When CsGeTlCl6 [P312] is calculated with r2SCAN, the conduction-band effective mass is 1.72 m_0.
When CuAl2AsSe2 [I-4m2] is calculated with PBEsol, the hole effective mass (harmonic mean over directions) is 0.306 m_0, the arithmetic mean of the Voigt and Reuss shear moduli is 31.72 GPa, the polycrystalline Young's modulus (Hill) is 83.12 GPa, the elastic stiffness coefficient c11 is 126.2 GPa and the elastic stiffness coefficient c12 is 35.51 GPa.
We ran PBEsol on MoCu3 [P4/mmm] (in the unit cell of TaCu3) and found that its average nearest-neighbor distance is 2.563 angstrom and its avg. NN distance at the Mo site (12 neighbors) is 2.702 angstrom.
When WSSe [R3m] is calculated with rev-vdW-DF2, the lowest zone-centre optic mode frequency (negative when imaginary) is 199.6 1/cm.
We ran HSE06 on LaSc3S4 [Pm-3m] (+1.5% (001) biaxial strain) and found that its atomic volume is 20.4 Å³/atom.
We ran GW (G0W0 from HSE06) on POFCl2 [P2_1/c] (under 2 GPa) and found that its calculated lowest direct bandgap is 9.363 eV.
When Ba4HfGe3O12 [P4/mmm] is calculated with WC (remark: doubtful), the hole effective mass (harmonic mean over directions) is 1.092 m_0.
We ran r2SCAN on Cu4AlSn [F-43m] and found that its atomic volume is 13.9 Å³/atom.
When zirconium nitride bromide (ZrNBr) [P4/nmm] is calculated with PBEsol, the theoretical density is 5.256 g/cm³, the average nearest-neighbor distance is 2.445 angstrom, the lattice parameter a is 3.680 angstrom, the lattice parameter c is 8.638 angstrom and the avg. NN distance at the Zr site (4 neighbors) is 2.099 angstrom.
We ran PBEsol on LaAuZn2In [F222] and found that its atomic volume is 20.8 Å³/atom.
When ordered Si0.5Ge0.125Sn0.375 [Cmm2] (+1.5% (001) biaxial strain) is calculated with TPSS, the D(E) averaged from about 0.2 eV below to about 0.2 eV above EF is 0.025 states/eV per atom.
In the lab, BaSrZnWO6 (Fm-3m) shows a band gap of 3.5 eV (powder, 295 K, diffuse reflectance). We ran PBEsol on BaSrZnWO6 [F-43m] and found that its calculated lowest direct bandgap is 3.122 eV.
We ran HSE06+D3(BJ) on ordered Zr1.5Ti1.5Te2 [Amm2] (under uniaxial strain of +1% in the [100] direction) and found that its calculated Eg is 0.00 eV.
Measurements on CaZrF6 (Fm-3m) find a highest zone-centre phonon of 637 cm⁻¹ (powder, 295 K, micro-Raman). We ran PBEsol on cubic calcium zirconium hexafluoride (remark: without LO-TO splitting) and found that its top zone-centre optical mode is 627 1/cm.
When HfZr2PtS8 [C2/m] is calculated with PBEsol, the formation energy from the elements is -1.22 eV atom⁻¹.
We ran r2SCAN on GdNiAs [P6_3/mmc] and found that its atomic volume is 18.6 Å³/atom.
Measurements on GeS2 (Fdd2) find a refractive index of 2.3 (orthorhombic, single crystal, greatest principal value, yellow light). We ran PBEsol on germanium disulphide (GeS2) [Fdd2] and found that its lowest zone-centre optic mode frequency (negative when imaginary) is 28.75 1/cm, its mean electronic dielectric constant ε∞ is 4.749 and its isotropically averaged refractive index n(λ → ∞) is 2.179.
We ran HISS+SOC on Rb3AlGa2Bi3H3 [R3] and found that its ΔE_mix vs. P3m1 RbGaBiH and P3m1 RbAlBiH is 2.962 meV/atom.
We ran OFR2 on Mo4IrPt3 [Amm2] and found that its formation energy from the elements is -0.36 eV atom⁻¹.
We ran PBEsol on In3PAs2 [Cmc2_1] and found that its atomic volume is 27.2 Å³/atom.
We ran HSE06+D3 on RbTaSCl4 [C2] and found that its calculated lowest direct bandgap is 3.870 eV.
We ran PBEsol on lead disulfide (PbS2) [I4/mcm] (under uniaxial strain of +1.2% in the [100] direction) and found that its atomic volume is 23.0 Å³/atom.
When NbCoSi [F-43m] (under uniaxial strain of +3% in the [111] direction) is calculated with rSCAN, the E_strained − E_unstrained is 11.08 meV/atom and the uniaxial stress σ (positive in tension) is 8.206 GPa.
We ran PBEsol on ScAl2N3 [P-6m2] (remark: without LO-TO splitting) and found that its top zone-centre optical mode is 769 1/cm.